Calculated properties

AuNi7 (Fm-3m)
functional: OFR2
net magnetic moment: 0.51 μB per atom

Rh4Cr (I4/m), -0.5% [100] uniaxial strain
functional: WC
net magnetic moment: 0.33 μB per atom

SiRu2O6 (P-31m)
functional: LDA
net magnetic moment: 0.00 μB per atom

VZrBr6 (P-31m)
functional: LDA
net magnetic moment: 0.00 μB per atom

Ti2MnFeRu4 (I4/mmm)
functional: r2SCAN+rVV10
net magnetic moment: 0.90 μB per atom

1T-VTe2, ε_biax = -4.5% in the (0001) plane, all other strains zero
functional: HSE06+D3(BJ)
net magnetic moment: 0.49 μB per atom

GaCu2Mn (P4/mmm)
functional: BLYP
remark: not the ground state
net magnetic moment: 0.65 μB per atom

Fe2Ba3S6 (I4/mmm)
functional: HSE06
remark: not the ground state
net magnetic moment: 0.91 μB per atom

Ni5Ge (P2/m)
functional: HSE06
remark: doubtful: the cells may be in different spin or electronic states, so their differences needn't come from the stated change
net magnetic moment: 0.56 μB per atom

Ni2CoPt6Mg3 (C2/m)
functional: HSE06
net magnetic moment: 0.46 μB per atom

NiRhCo8 (P4/m)
functional: PBEsol
net magnetic moment: 1.47 μB per atom

PtNiPd8 (Cmmm)
functional: optB86b-vdW+SOC
remark: doubtful
net magnetic moment: 0.23 μB per atom

FeCu2I4 (I-42m)
functional: LDA
net magnetic moment: 0.00 μB per atom

RhCdF6 (R-3), same cell size and shape as HgRhF6
functional: HISS
net magnetic moment: 0.12 μB per atom

CuKCs2F6 (Fm-3m), biaxially strained by -0.8% in the (111) plane
functional: HSE06
net magnetic moment: 0.20 μB per atom

VK2Br3F (Immm)
functional: PBEsol
remark: not the ground state
net magnetic moment: 0.43 μB per atom

AlCo2FeC (P4/mmm)
functional: r2SCAN+rVV10
net magnetic moment: 0.79 μB per atom

monoclinic wolframite-type WCuO4, biaxially strained by +3% in the (010) plane
functional: r2SCAN
remark: not the ground state
net magnetic moment: 0.17 μB per atom

ScGd3O (Pm-3m), biaxially strained by -2.4% in the (001) plane
functional: HSE06
remark: not the ground state
net magnetic moment: 4.94 μB per atom

Ce6Ga2ON (Fm-3m)
functional: PBEsol+SOC
net magnetic moment: 0.31 μB per atom

Au9Ti2Hf (P-3m1)
functional: PBEsol
net magnetic moment: 0.29 μB per atom

tetrataenite (FeNi), biaxially strained by +1% in the (110) plane
functional: vdW-DF2
net magnetic moment: 1.62 μB per atom
experiment: unstrained Fe0.5Ni0.5 (alloy, Fm-3m): saturation moment per atom = 1.69 μB (experimental value quoted from Swartzendruber et al.)

Al3VZr2 (R-3m), -2.4% [0001] uniaxial strain
functional: HSE12s
net magnetic moment: 0.32 μB per atom

PtCo3N (Pm-3m)
functional: LDA (VWN)
net magnetic moment: 0.99 μB per atom

Pd2Ni3Co (P2/m)
functional: HSE06
net magnetic moment: 0.98 μB per atom

FePd2Cu (P4/mmm), -0.75% uniaxial strain along [001]
functional: HSE06
remark: doubtful: the cells may be in different spin or electronic states, so their differences needn't come from the stated change
net magnetic moment: 0.98 μB per atom

ZrV3S5Te3 (P3m1)
functional: r2SCAN+D3(BJ)
net magnetic moment: 0.29 μB per atom

InRuBa2O6 (Fm-3m)
functional: r2SCAN+D3(BJ)-ATM
remark: not the ground state
net magnetic moment: 0.30 μB per atom

Ga2Co2LaB (P4/mmm)
functional: LDA
net magnetic moment: 0.22 μB per atom

WMoF10 (P-1)
functional: rVV10
net magnetic moment: 0.17 μB per atom

Bi2Fe (I4/mcm)
functional: LDA
net magnetic moment: 0.69 μB per atom

Ni3In (Pm-3m)
functional: WC
net magnetic moment: 0.16 μB per atom